revPBE predicts that the (110) surface of Cd₂SSe [P4/mmm] (d_slab = 5.5 Å) has an ionization potential of 5.14 eV.
PBE+D3 predicts that the (010) surface of CuBiTeSe [Pmc2₁] (d_slab = 4.4 Å) has an ionization potential of 4.60 eV.
PBE+D3(BJ) predicts that an ultrathin sheet of BiNbC₂ [R3m] (layer number N = 1) (remark: doubtful) has an ionization potential of 5.77 eV.
GGA-PBEsol gives the (110) surface of ScInN2 [P4/mmm] (4.6 Å film) an ionization potential of 3.88 eV.
GGA-PBE predicts that the (010) surface of marcasite-type ruthenium ditelluride (d_slab = 12.8 Å) has an ionization potential of 4.57 eV.
LDA gives a sheet of MoSeTe [Cm] (1 layer) (remark: doubtful) an ionization potential of 5.77 eV.
HSE06@PBE gives the (001) surface of SnS₂ (tin(IV) sulfide) [Fd-3m] (d_slab = 7.8 Å) an ionization potential of 6.60 eV. In experiments on SnS2 (2H polytype, hexagonal layered, P-3m1), the ionisation energy is 6.44 eV (single crystal, (001) face, 300 K, XPS valence band and secondary electron cut-off).
PBE+D3(BJ) predicts that the (010) surface of Mg₄CdO₅ [Immm] (d_slab = 8.7 Å) has an ionization potential of 4.96 eV.
HSE06@PBE gives the (100) surface of GeSiO₄ [P-42₁m] (d_slab = 6.5 Å) an ionization potential of 9.87 eV.
GGA-PBE predicts that the (110) surface of NaS₂ (sodium tetrasulfide) [I-42d] (d_slab = 6.9 Å) has an ionization potential of 5.34 eV.
PBE+D3(BJ) gives a sheet of Ga2TeSe [P3m1] (2 layers) (remark: doubtful) an ionization potential of 5.46 eV.
PBE+rVV10L gives an ultrathin sheet of WMo₂S₄TeSe (remark: doubtful) an ionization potential of 5.26 eV.